Crystal; Space group; Case; Functional; Remark; Result; expt.
ZrC; -; (001) thin film, about 12 Å thick, with Ti for the outermost Zr; DFT (PBE); -; vacuum work function 4.85 eV; -
Ga₂NAs(112̄0) surface; #160; 7.3 Å film; PBEsol+D3; -; electron affinity 4.40 eV; -
CdZn₃O₄; #156; Va_Zn⁰ defect (site 1 of 3), 32-atom cell; DFT (PBE); -; "mean radial shift ⟨Δr⟩ of the defect's first neighbours (negative if inward) 0.206 angstrom; maximum atomic displacement in the host lattice 0.237 angstrom"; -
In₂GaAl₂As₅(010) surface; #8; 4.1 Å film; MACE-MPA-0 (machine-learned potential); -; surface energy σ 0.48 J/m2; -
alpha-PbO; P4/nmm; sheet, 1 layer; RPBE; -; calculated bandgap energy 2.76 eV; bulk PbO (tetragonal alpha-PbO, P4/nmm): band gap = 1.9 eV (optical measurement)
Rb₂Pd₃Se₄; #70; -; PET-OMAD-S (machine-learned potential); -; average volume per atom 26.4 Å3/atom; -
RbH; #139; Hᵢ⁰ defect, under -2% of biaxial strain in the (001) plane, 32-atom cell; DFT (PBEsol); -; "calculated largest eigenvalue gap in the neighborhood of the Fermi level 1.727 eV; calculated electronic gap between occupied and empty levels 0.267 eV"; undoped RbH (Fm-3m): optical gap = 4.91 eV (at an unstated temperature, by optical transmission)
TaRe(100) surface; #65; 6.3 Å film; DFT-LDA; -; "mean nearest-neighbour (NN) spacing 2.562 angstrom; vertical distance between the film's topmost and bottommost nuclei 4.679 angstrom; minimum distance between any two atoms 2.541 angstrom"; -
MoGe₂(100) surface; #62; 12.6 Å film; DFT (PBEsol); -; "mean nearest-neighbour (NN) spacing 2.574 angstrom; vertical distance between the film's topmost and bottommost nuclei 11.63 angstrom; minimum distance between any two atoms 2.539 angstrom"; -
GaN(112̄0) surface; -; 14.3 Å film; WC; doubtful: it includes the strain energy of another functional's geometry; surface energy σ 1.93 J/m2; -
WSeS; #12; nanosheet, 2 layers; r²SCAN+D3(BJ); -; energy of cleavage 0.46 J/m2; -
RhCo2; P-3m1; -; SevenNet-0 (machine-learned potential); -; average volume per atom 12.0 Å3/atom; -
KRb₃F₂Cl₂; #6; -; DFT (PBE); doubtful: the cell and its end members may not have kept one structure; energy of mixing ΔE_mix (reference states: Rb₂FCl and K₂FCl, both in space group Pma2) 9.012 meV/atom; -
LiH₂N; #5; Va_H⁰ defect (site 1 of 2), 32-atom cell, from the pure elements; revPBE; -; ΔE_f 2.29 eV; -
hcp Cd; P63/mmc; (10-11) surface, 14.3 Å film; DFT (PBE); -; "mean nearest-neighbour (NN) spacing 3.004 angstrom; minimum distance between any two atoms 3.004 angstrom"; -
Bi₄AsTe₄Cl; #12; -; PBE+D3(BJ); -; E_f -0.25 eV per atom; -
wurtzite MgS; P63mc; As substituting for S, 2.78% As; DFT (PBEsol); -; "calculated largest eigenvalue gap in the neighborhood of the Fermi level 2.176 eV; calculated electronic gap between occupied and empty levels 0.243 eV"; -
Sc₂O₃(0001) surface; #167; 7.1 Å film; DFT-LDA; doubtful: it includes the strain energy of another functional's geometry; surface energy σ 1.34 J/m2; -
Nb₄C₂PS; #187; Va_S⁰ defect, under +2.4% of biaxial strain in the (0001) plane, 32-atom cell; DFT-LDA; -; DOS near E_F (about ±0.4 eV) 0.405 states/eV per atom; -
InGa₂AlO₆; #8; -; DFT-LDA; -; conduction-band effective mass 0.25 m_e; -
3R-NbS₂; -; Sb_Nb defect, 14.3% Sb; r²SCAN+D3(BJ); -; DOS near E_F (about ±0.4 eV) 0.374 states/eV per atom; -
Mo3TlTe3; P63/m; (0001) surface, 11.4 Å film; PET-OMat-S (machine-learned potential); -; surface energy σ 0.71 J/m2; -
Ta3NbC4; C2/m; -; DFT (PBEsol); -; average volume per atom 11.0 Å3/atom; -
SnGe; #166; Sb_Sn defect, 1 in 14; BLYP; doubtful: it includes the strain energy of another functional's geometry; substitution energy -0.10 eV; -
Ga₅P₂AsSb₂; #8; -; HSE06@PBE; -; "calculated largest eigenvalue gap in the neighborhood of the Fermi level 1.269 eV; calculated electronic gap between occupied and empty levels 1.269 eV"; -
AlBP₂(100) surface; #12; 5.9 Å film; DFT (PBEsol); -; "mean nearest-neighbour (NN) spacing 1.999 angstrom; vertical distance between the film's topmost and bottommost nuclei 3.545 angstrom; minimum distance between any two atoms 1.878 angstrom"; -
Ta₂O₅(010) surface; #65; 13.1 Å film; BLYP; -; ionisation energy 5.16 eV; -
CuCrSe₂(112̄0) surface; #160; 7.4 Å film; SevenNet-l3i5 (machine-learned potential); -; surface energy σ 0.45 J/m2; -
La3TeS2; I4/mmm; -; PET-OMAD-S (machine-learned potential); -; "elastic stiffness constant C44 1.14 GPa; frequency of the highest optical mode at Γ in the computed cell 233.6 1/cm; Poisson's ratio (Voigt–Reuss–Hill average) 0.374; longitudinal sound speed in the polycrystalline material 3.608 km/s; isotropic aggregate V_S 1.618 km/s; Debye temperature from elastic wave velocities 180.3 K"; -
Cs₃RbAs₄O₈; #6; -; MACE-MPA-0+D3(BJ) (machine-learned potential); -; E_f -1.68 eV per atom; -
Cd₂MnS₃; #156; -; DFT (PBE); not the ground state; E_f -0.61 eV per atom; -
In2GaSbAs2; P3m1; neutral In interstitial, 24-atom cell, from the pure elements; PBE+D3(BJ); doubtful; ΔE_f 1.85 eV; -